Computed values

crystal & symmetry & case & functional & remark & result & measured \\
\hline
orthorhombic URuB4 & Cmmm & [001] axis strained uniaxially by +1% & HSE06 hybrid DFT & - & density of electronic states g(E) within roughly 0.4 eV on either side of the Fermi level 0.333 states/eV per atom & - \\
CsRbH2Cl4 & I422 & - & HSE06 hybrid DFT & - & V/N 29 Å^3/atom & - \\
orthorhombic AgSn & Cmmm & - & r2SCAN meta-GGA & - & ΔEf 0.2 eV/atom & - \\
monoclinic C5H4Br2OS2 & C2/c & - & evGW0@r²SCAN & - & calculated direct gap Eg,dir 4.829 eV & - \\
rutile tungsten dioxide & - & - & RPA@r²SCAN & doubtful: it includes the strain energy of another functional's geometry & ΔEf -1.9 eV/atom & WO2 (P21/c): formation enthalpy -563 kJ/mol (298 K) \\
CoAu3Ta4 & P-3m1 & - & DFT (PBEsol) & - & ΔEf 0.4 eV/atom & - \\
rhombohedral Ag8In3Bi & R3m & - & r²SCAN+SOC & - & V/N 20 Å^3/atom & - \\
tetragonal In4GeSb2Te & I-42m & - & HSE06 hybrid DFT & - & calculated energy gap 0.3 eV & - \\
monoclinic C12H30I4N2 & C2/m & under 6 GPa & r2SCAN meta-GGA & - & lowest Γ-point phonon frequency excluding acoustic modes (imaginary reported as negative) -42.49 cm⁻¹; average electronic part of the relative permittivity 4.020; zero-frequency electronic refractive index (directional average) 2.005 & - \\
LaHfSbO6 & P312 & -1% biaxial strain in the (11-20) plane & HSE06 hybrid DFT & - & calculated direct gap Eg,dir 5.281 eV; median photon energy of the optical transitions 11.04 eV; energy relative to the unstrained structure 1.998 meV/atom; mean in-plane normal stress in the tension-positive convention -2.151 GPa & - \\
monoclinic Hf2CoAl4 & Cm & - & MS-PBEl & - & density of electronic states g(E) within roughly 0.2 eV on either side of the Fermi level 0.628 states/eV per atom & - \\
trigonal CoPt2Cu2 & P-3m1 & - & DFT (PBEsol) & - & magnetic moment 0.4 μB per atom & - \\
orthorhombic NbW & Amm2 & - & r2SCAN meta-GGA & - & density of electronic states g(E) within roughly 0.2 eV on either side of the Fermi level 0.650 states/eV per atom & - \\
monoclinic HfNb3Si2Ge2 & Pm & shear strain of +1.2% between the [001] and [010] directions & DFT (PBEsol) & - & density of electronic states g(E) within roughly 0.2 eV on either side of the Fermi level 0.569 states/eV per atom; energy relative to the unstrained structure 0.956 meV/atom; shearing stress (τ) 1.591 GPa & - \\
monoclinic NbMo4PtAl2 & Pm & - & HSEsol+SOC & - & density of electronic states g(E) within roughly 0.2 eV on either side of the Fermi level 0.475 states/eV per atom & - \\
PbGe2Cl6 & C2/m & -3% uniaxial strain along [100], other dimensions held & LMBJ & - & calculated energy gap 4.0 eV & - \\
tetragonal Y2Cu4As5 & I4/mmm & [110] axis strained uniaxially by -0.8% & HSE06 hybrid DFT & - & density of electronic states g(E) within roughly 0.4 eV on either side of the Fermi level 0.245 states/eV per atom; energy relative to the unstrained structure 0.469 meV/atom; stress along the uniaxial loading direction (positive for tension) -1.014 GPa & - \\
rhombohedral KLiHgAs & R3m & - & r2SCAN meta-GGA & - & V/N 27 Å^3/atom & - \\
tetragonal Ti3Mo4 & I4/mmm & - & HSE06 hybrid DFT & - & bulk modulus B0 187 GPa & - \\
rhombohedral Co4NiPd3 & R-3m & - & TM & - & density of electronic states g(E) within roughly 0.2 eV on either side of the Fermi level 1.046 states/eV per atom; spin polarization P close to the Fermi level -73.03 %; max. atomic spin moment ms 1.904 μ_B & - \\
cubic Fe2MnPd & Fm-3m & under 20 GPa & r2SCAN meta-GGA & - & density of electronic states g(E) within roughly 0.2 eV on either side of the Fermi level 0.661 states/eV per atom; average vF 3.386 10⁵ m/s; spin polarization P close to the Fermi level -68.14 %; max. atomic spin moment ms 3.203 μ_B & - \\
TiCrN & P4/nmm & - & PBEsol+SOC & - & density of electronic states g(E) within roughly 0.2 eV on either side of the Fermi level 0.593 states/eV per atom & - \\
Ni3Si & Pm-3m & - & SG4 & - & bulk modulus B0 239 GPa & - \\
4H-germanium carbide & P6_3mc & [0001] axis strained uniaxially by -3% & LMBJ & - & CBM effective mass 0.38 m_e & - \\
orthorhombic TiWPt2Al4 & Pmm2 & -1% equibiaxial strain in (001) & optB88-vdW & - & density of electronic states g(E) within roughly 0.2 eV on either side of the Fermi level 0.506 states/eV per atom & - \\
C4H20B4Cl2P2O6 & P-1 & - & rVV10 & doubtful & CBM effective mass 8.40 m_e & - \\
hexagonal Ni7Ag2 & P-62m & - & DFT (PBEsol) & - & lowest Γ-point phonon frequency excluding acoustic modes (imaginary reported as negative) 20.71 cm⁻¹ & - \\
rhombohedral MnGaSbS & R3m & - & PBEsol+SOC & not the ground state & magnetic moment 1.2 μB per atom & - \\
hexagonal Au2SnBi & P-6m2 & - & DFT-LDA & doubtful: the average over energy may be far from the value at the Fermi level itself, and can even change the other way & density of electronic states g(E) within roughly 0.2 eV on either side of the Fermi level 0.398 states/eV per atom & - \\
1T-PdSe2 & P-3m1 & - & DFT (PBEsol) & - & lattice parameter a 3.754 Å; lattice constant c 4.714 Å; mass per unit volume 7.632 g/cm3; mean nearest-neighbor separation 2.519 Å & PdSe2 (distorted pyrite-type orthorhombic, Pbca): density 6.77 g/cm³ \\
rhombohedral CH6BF4N3 & R3m & under 2 GPa & r²SCAN+D3(BJ) & - & calculated direct gap Eg,dir 6.271 eV & CH6BF4N3 (R3m) at ambient pressure: optical gap 6.42 eV (UV transmission cut-off edge) \\
orthorhombic MgCdGe2O4 & Pmm2 & - & rev-vdW-DF2 & - & CBM effective mass 0.42 m_e & - \\